Crystal; Symmetry; Case; Theory; Remark; IP [eV]; observed
ordered WS1.5Se0.5; Cm, #8; 2D sheet, layer count 2; r²SCAN; doubtful; 4.94; -
ordered CsCl0.5I0.5; R-3m, #166; (11-20) facet, t_film = 10.0 Å; DFT-LDA; -; 5.29; -
HfSnO4; P21/c, #14; (001) facet, t_film = 10.7 Å; PBE0@PBE; -; 8.36; -
monoclinic KO3Cl; -; (010) facet, t_film = 16.8 Å; r²SCAN+D3(BJ); -; 7.00; -
ordered Ge0.5Si0.5O2; Cmmm, #65; (100) facet, t_film = 6.1 Å; PBE+D3(BJ); -; 8.06; -
cubic gallium monophosphide; -; (110) facet, t_film = 15.4 Å; GGA-PBEsol; -; 5.30; ionisation energy = 5.98 eV (single crystal, (110) face, 1x1 surface)
carbon (C); Fd-3m, #227; (110) facet, H-capped slab of thickness 5.0 Å; HSE06@PBE; -; 4.10; -
α-PbO2-type SnO2; Pbcn; (001) surface, 10.6 Å film; HSE06@PBE; -; 8.66; SnO2 (P42/mnm): ionisation energy = 8.6 eV
GaAlN2; R3m; (11-20) surface, 6.3 Å film; PBE0@PBE; -; 7.05; -
GaAlNP; P3m1; (11-20) surface, 3.5 Å film; GGA-PBEsol; -; 5.70; -
theta-Al2O3; C2/m; (110) surface, 11.4 Å film; PBE0@PBE; -; 8.21; -
ScSbSeTe2; -; 2D sheet; HSE; -; 5.66; -
AgP2SbSe6; C2, #5; 2D sheet, layer count 2; r²SCAN+D3(BJ); -; 5.55; -
ordered Hf0.5Ti0.5S2; C2/c, #15; 2D sheet, 1 layer thick; GGA-PBE; -; 6.26; -
In2O2ClBr; Pmm2; sheet, 2 layers; HSE06@PBE; doubtful; 8.25; -
zincite (zinc monoxide); -; (10-10) facet, t_film = 11.4 Å; PBE+D3(BJ); -; 5.81; ionisation energy = 7.82 eV ((10-10) face)